| formula | symmetry | case | functional | result | measured |
|---|---|---|---|---|---|
| CuCdV₂O₆ | Immm | - | r2SCAN | largest atomic magnetic moment 0.75 Bohr magnetons; volume magnetization μ_0M 0.12 T; magnitude of the spin polarisation P at the Fermi energy 100 % | - |
| NaGaTe₂ | I4/mcm | - | HSE06 with spin-orbit coupling | theoretical band gap 0.83 eV | - |
| double perovskite cesium silver indium bromide | Fm3̄m | - | r2SCAN | total magnetic moment per atom 0.00 μB/atom | - |
| LiRhSiO4 | Pnma | - | r2SCAN | volume per atom 9.8 Å3/atom | - |
| NaAuO2 | Cmcm | - | r2SCAN | formation enthalpy -0.85 eV per atom | - |
| Nb2OsB2 | P4/mbm | - | r2SCAN | compression modulus 298 GPa | - |
| NaCaAu₂Si₂ | P6̄m2 | without spin polarization | r2SCAN | shear modulus 43 GPa; elastic modulus 110 GPa | - |
| Pb₂Ac₂O₇ | Fd3̄m | - | r2SCAN | theoretical direct gap E_g^dir 1.11 eV | - |
| LiNiP₃O₉ | R3 | - | r2SCAN+U | calculated density 2.53 g cm⁻³ | - |
| TaNbCN | R3m | without spin polarization | r2SCAN | calculated density 11.26 g cm⁻³; cohesion energy 7.60 eV per atom; Fermi-level density of states 0.46 per eV per atom | - |
| wurtzite boron nitride | - | - | HSE06 | theoretical direct gap E_g^dir 9.90 eV | BN (hexagonal (h-BN), P63/mmc): smallest direct gap 6.45 eV (film, doped, 300 K, photocurrent excitation spectroscopy) |
| GdAlB₄ | Cmmm | - | r2SCAN | volume per atom 10.3 Å3/atom | - |